{"formula": "SrCa2NAs", "sg": "#123", "xc": "mBEEF", "conduction-band effective mass [m₀]": 0.24}
{"formula": "SrAu2Si2", "sg": "#139", "case": "lattice parameters set to LaAu2Si2 values", "xc": "optPBE-vdW", "mean density of states in a window of roughly ±0.2 eV centred on EF [states/eV per atom]": 0.298}
{"formula": "NbTa", "sg": "#65", "xc": "DFT-r2SCAN", "density [g/cm³]": 12.61, "average nearest-neighbour interatomic distance [angstrom]": 2.856, "a-axis length [angstrom]": 3.302, "b [angstrom]": 4.662, "cell parameter along the c axis [angstrom]": 4.687, "avg. NN distance at the Ta site (8 neighbors) [angstrom]": 2.862}
{"formula": "Cd3STeSe", "sg": "#8", "xc": "PET-MAD-S 1.6 (machine-learned potential)", "atomic volume [Å^3/atom]": 29.6}
{"formula": "pyrochlore Lu2V2O7", "case": "+1.2% strain applied along the [110] axis", "xc": "DFT-r2SCAN", "mean density of states in a window of roughly ±0.4 eV centred on EF [states/eV per atom]": 0.217, "spin polarization near the Fermi level [%]": 99.97, "largest local spin magnetic moment μ_spin [Bohr magnetons]": 0.889, "energy relative to the unstrained structure [meV/atom]": 1.137, "uniaxial normal stress (compression negative) [GPa]": 2.725, "experiment": "unstrained Lu2V2O7 (Fd-3m): ordered moment 0.95 μB (powder, for V, 5 K, SQUID saturation moment per V)"}
{"formula": "Na2NiZnO4", "sg": "#10", "case": "+1.2% strain applied along the [100] axis", "xc": "DFT-HSE06", "remark": "doubtful", "calculated lowest direct bandgap [eV]": 1.350}
{"formula": "Hg4SnGe3S4", "sg": "#156", "case": "lattice parameters set to Hg4SnPb3S4 values", "xc": "DFT-PBEsol", "calculated band-gap energy [eV]": 0.87}
{"formula": "HP-Bi2O3", "sg": "P31c", "case": "+0.8% biaxial strain in the (0001) plane", "xc": "GW (G₀W₀@r2SCAN)", "calculated band-gap energy [eV]": 2.46, "experiment": "Bi2O3 (phase not stated): band gap 2.8 eV (n-type electrode)"}
{"formula": "KAg3HfSe4", "sg": "#215", "xc": "GAM", "calculated band-gap energy [eV]": 1.17}
{"formula": "CsLuCdBr6", "sg": "#149", "xc": "DFT-r2SCAN", "conduction-band effective mass [m₀]": 0.65}
{"formula": "CaNb2O6 (calcium metaniobate)", "sg": "#12", "xc": "PET-OMat-S+D3(BJ) (machine-learned potential)", "B0 [GPa]": 97}
{"formula": "β-silver tetraiodocadmate", "sg": "#121", "case": "+1.2% (100) biaxial strain", "xc": "DFT-PBEsol", "total (electronic + ionic) dielectric constant": 6.9}